## YMoN2 (space group P-1), temperature: 300
Boltzmann equation in r2SCAN results
average lattice thermal conductivity at 300 K (r2SCAN): 16.37 W m-1 K-1
worst-direction phonon thermal conductivity k<sub>ph</sub> at 300 K (Boltzmann transport, r2SCAN): 13.38 W m-1 K-1
max/min LTC anisotropy at 300 K (DFT-r2SCAN + BTE): 1.42
mean relative phonon linewidth at 300 K (BTE, r2SCAN): 0.60 %
ratio of coherence conductivity κ<sub>c</sub> to total lattice thermal conductivity κ<sub>L</sub> at 300 K (BTE with the r2SCAN functional): 1.00 %

## C49 HfSi<sub>2</sub> (space group No. 63), compare: mixture
PBEsol results
PBEsol band gap: 0.00 eV
measured: band gap 0 eV (metallic, no gap)

## MgZnO2 (space group R-3m)
HSE06 results
volume: 9.5 Å^3/atom

## Ga<sub>2</sub>Ag<sub>4</sub>Na (space group No. 139)
r2SCAN results
magnetization M: 0.00 Bohr magnetons per atom

## Al<sub>2</sub>Ca<sub>5</sub>Sb<sub>6</sub> (space group No. 55)
HSE06 results
largest eigenvalue of the κ<sub>l</sub> tensor at 300 K (HSE06 + BTE): 2.41 W m-1 K-1

## GaInBa<sub>2</sub>O<sub>5</sub> (space group No. 74)
r2SCAN results
magnetization M: 0.00 Bohr magnetons per atom

## Sc2MgGa2 (space group P4/mbm)
Meep, on r2SCAN results
wire grid polarizer contrast ratio at 365 nm: 19.7 dB
transmission of the wire grid at 365 nm: 64 %

## SnInAgS<sub>4</sub> (space group No. 74)
r2SCAN+rVV10 results
highest principal lattice thermal conductivity (LTC) at 300 K from an r2SCAN phonon BTE calculation: 2.59 W m-1 K-1

## ZrHfC (space group No. 74)
r2SCAN results
calculated energy gap: 0.00 eV

## BeLiP (space group No. 129)
PBEsol, with the gap widened to HSE06's results
optical dielectric constant ε<sub>∞</sub> with the gap opened to match HSE06: 7.6
static relative permittivity ε<sub>r</sub> with the bandgap opened to match HSE06: 14.6

## Ga<sub>2</sub>GeO<sub>5</sub> (space group No. 2)
HSE06 results
calculated energy gap: 4.62 eV

## Zn<sub>2</sub>HgSe<sub>3</sub> (space group No. 43)
r2SCAN, on the structure from r2SCANh results
r2SCAN electronic dielectric constant ε<sub>∞</sub>: 7.84

## Sc<sub>4</sub>GeTe<sub>4</sub> (space group No. 12), temperature: 300, mass of: Sc, mass: 127.6
Boltzmann equation in r2SCAN+rVV10, with Sc's mass set to 127.6 results
remark: without scattering by electrons
r2SCAN Boltzmann-transport lattice thermal conductivity κ<sub>lat</sub> at 300 K, averaged over x, y and z, with the mass of one element artificially changed: 4.18 W m-1 K-1
largest principal value of the r2SCAN BTE lattice thermal conductivity tensor at 300 K with the mass of one element artificially altered: 5.60 W m-1 K-1
lattice thermal conductivity along the least conductive direction at 300 K (BTE, r2SCAN, one element's atomic mass modified): 3.38 W m-1 K-1
ratio of κ<sub>ph</sub> along the most conductive direction to that along the least conductive at 300 K with one element assigned a different mass (Boltzmann transport, r²SCAN meta-GGA): 1.66
κ<sub>lat</sub> (avg., isotopically pure, 300 K, r2SCAN-BTE, mass of one element modified): 4.25 W m-1 K-1
lattice thermal conductivity along the a axis at 300 K from the Boltzmann transport equation in r2SCAN with the atomic mass of one element changed: 3.39 W m-1 K-1

## PtCa<sub>2</sub>N<sub>2</sub> (space group No. 71)
HSE06 results
assured hole density-of-states effective mass (HSE06): 1.03 m_0

## CrBaTeO<sub>6</sub> (space group No. 5), start: r²SCAN
spin-polarised G₀W₀@r2SCAN results
energy of the lowest unoccupied d state above the CBM (G0W0 from r2SCAN): 0.00 eV

## SrSc2Te4 (space group Pnma)
r2SCANh results
volume: 31.1 Å^3/atom

## In3AsSe6 (space group P-1)
r2SCAN results
electronic part of the relative permittivity at the r²SCAN level: 8.67

## Hf2Pd (space group I4/mcm), (112) surface
r2SCAN results
surface energy γ: 1.91 J/m^2

## V (space group No. 229)
r2SCAN+rVV10 results
volume: 13.2 Å^3/atom
measured: volume 13.86 Å³/atom (diffraction)

## rock-salt NaCl
HSE06 results
calculated minimum direct band gap: 6.46 eV
density: 2.15 g/cm^3
signed distance to the hull of all other phases (positive above): -482 meV/atom
measured: band gap 8.75 eV, density 2.2 g/cm³ (rocksalt, 298 K)

## smirnite (Bi<sub>2</sub>O<sub>5</sub>Te)
r2SCANh results
remark: without LO-TO splitting
highest optical phonon frequency at Γ: 788 cm-1
measured: Bi2O5Te (Aem2): highest zone-centre phonon 762 cm⁻¹ (nanostructure, 20 nm, Raman)

## InGeSe3 (space group P-31m)
Kwant, on bands from HSE06 with spin-orbit coupling results
remark: for an indirect gap, without phonons
peak forward tunneling current density: -3.5 log₁₀ of A/cm²
area-specific tunnel resistance at V = 0: 1.5 log₁₀ of Ω cm²
tunnelling current density under 0.3 V reverse bias: 2.1 log₁₀ of A/cm²

## Cu3HfTe4 (space group P-43m)
r2SCAN, with a core hole results
mean E<sub>B</sub>(Te 3d5/2) with the core hole included: 571.85 eV
ΔE<sub>B</sub> of Te 3d5/2 (max − min over sites): 0.00 eV

## FeTiAs (space group No. 189)
Meep, on r2SCAN results
wire grid polarizer contrast ratio at 248 nm: 36.7 dB
transmission of the wire grid at 248 nm: 43 %

## Al<sub>4</sub>CO<sub>4</sub> (space group No. 36)
r2SCAN results
lattice thermal conductivity κ<sub>a</sub> at 300 K from r2SCAN BTE calculations: 59.76 W m-1 K-1
κ<sub>lat</sub>,b (300 K, BTE, r2SCAN): 37.05 W m-1 K-1
c-axis phonon thermal conductivity κ<sub>ph</sub> at T = 300 K (Boltzmann transport equation, r²SCAN meta-GGA): 46.25 W m-1 K-1
κ-weighted median phonon MFP (r2SCAN, BTE, 300 K): 199.1 nm
average lattice thermal conductivity κ<sub>L</sub> at 300 K without isotope scattering (Boltzmann transport equation, r2SCAN): 47.77 W m-1 K-1
relative weight of four-phonon processes in the scattering of heat-conducting phonons at 300 K (r2SCAN Boltzmann transport): 3.3 %

## GaLa<sub>3</sub>O<sub>6</sub> (space group No. 36)
r2SCANh results
static dielectric constant ε<sub>0</sub>: 16.7

## In<sub>4</sub>AsP<sub>3</sub> (space group No. 121), temperature: 300
Boltzmann equation in r2SCAN+rVV10 results
average κ<sub>lat</sub> (r2SCAN+vdW, 300 K): 40.0 W m-1 K-1
worst-direction phonon thermal conductivity k<sub>ph</sub> at 300 K (Boltzmann transport, r2SCAN): 39.28 W m-1 K-1
max/min LTC anisotropy at 300 K (DFT-r2SCAN + BTE): 1.03
mean relative phonon linewidth at 300 K (BTE, r2SCAN): 0.62 %
ratio of coherence conductivity κ<sub>c</sub> to total lattice thermal conductivity κ<sub>L</sub> at 300 K (BTE with the r2SCAN functional): 0.30 %

## Ag<sub>8</sub>Pd<sub>3</sub> (space group No. 12)
r2SCAN, with independent particles results
thin-film extinction coefficient (k) at λ = 365 nm: 2.24
film refractive index at 365 nm: 1.58

## Na<sub>3</sub>BS<sub>3</sub> (space group No. 15)
r2SCAN+rVV10 results
shear modulus μ: 17 GPa
E: 42 GPa

## Zr<sub>5</sub>Mg<sub>2</sub>O<sub>12</sub> (space group No. 2)
r2SCAN+rVV10 results
max. AOFM for longitudinal acoustic waves: 0.30 10⁻¹⁵ s³/kg
maximum n⁷p²/(ρv) for Brillouin scattering: 45.2 10⁻⁹ m² s/kg
mean refractive index change per unit pressure: 0.17 10⁻³ per GPa
stress-optical constant C<sub>max</sub>: 6.05 per TPa

## KSi (space group No. 142)
phonons at Γ and the response to a field (r2SCAN) results
static dielectric constant used in AMSET: 10.4
effective polar phonon energy: 20 meV

## TaAg<sub>3</sub>S<sub>4</sub> (space group No. 215)
AMSET without the carriers' screening of phonons (r2SCAN's bands fitted to HSE06's, with spin-orbit coupling) results
relative contribution of polar optical phonons to electron scattering in the pure crystal at 600 K: 84 %
n-type power factor anisotropy at 600 K (AMSET, best-axis peak over worst-axis value at the same doping): 1.0
AMSET power factor at 600 K and optimal electron doping along the most favourable axis: 5.7 μW/(cm K²)
AMSET n-type conductivity at 600 K for n = 10¹⁹ cm⁻³: 22 S/cm
electron drift mobility μ computed using AMSET at a carrier density of 10¹⁹ cm⁻³ and 600 K: 14 cm² V⁻¹ s⁻¹